Computed values

MgCdZnSe3 (space group P63mc) / GGA-PBEsol / V/N 25 Å3/atom
uranyl oxide (UO$_{3}$) (space group P2$_{1}$2$_{1}$2$_{1}$, no. 19) / r²SCAN / a-axis lattice constant 5.242 Å / b-axis length 5.486 Å / lattice parameter c 7.507 Å / mass per unit volume 8.801 g/cm3; vs observed: a = 5.224 Å (X-ray diffraction, on the paper's own axes), density = 8.85 g/cm³ (η, X-ray)
C3BrN (space group P21/m), at 3 GPa / rev-vdW-DF2 / V/N 15 Å3/atom
2H-WTe2 (space group P63/mmc), +1.5% uniaxial strain along [11-20], other dimensions held / HSE / R(589 nm) 40.02 % / n at 589 nm 4.318 / imaginary part of the refractive index at 589 nm 0.718 / n at 193 nm 1.527 / imaginary part of the refractive index at 193 nm 2.498
ZnCu2GeS4 (space group Ama2) / PET-MAD-S 1.6 (machine-learned potential) / lowest zone-centre optic mode frequency (negative when imaginary) 57.09 cm-1
Mg$_{2}$BO$_{3}$F (space group R$\bar{3}$c, no. 167) / r²SCAN / shear modulus (VRH average) 19.36 GPa / Young's modulus (Voigt–Reuss–Hill average) 53.74 GPa / C$_{11}$ 163.1 GPa / C$_{12}$ 68.41 GPa / C$_{13}$ 54.11 GPa
VRuCrPt (space group Pmmm, no. 47) / GGA-PBEsol / formation enthalpy -0.2 eV/atom
Nb$_{2}$AuC (space group P6$_{3}$/mmc, no. 194), (11$\bar{2}$0) biaxial strain, ε = +1% / MACE-MPA-0 (machine-learned potential) / strain-induced change in total energy 2.382 meV/atom / mean in-plane stress σ$_{∥}$ (positive = tensile) 2.494 GPa
MgSnC$_{2}$N$_{4}$ (space group R$\bar{3}$m, no. 166) / r²SCAN / electron effective mass m* 0.63 m_0
Ru$_{5}$Au (space group P4/mmm, no. 123) / DFT-LDA / V/N 14 Å3/atom
KWOsO$_{6}$ (space group P312, no. 149) / r²SCAN (remark: doubtful: two programs disagree under PBEsol) / max. atomic spin moment m$_{s}$ 2.143 μB
Hg3Bi3Te5Se (space group Cm) / PET-OMAD-S (machine-learned potential) / lowest zone-centre optic mode frequency (negative when imaginary) 30.18 cm-1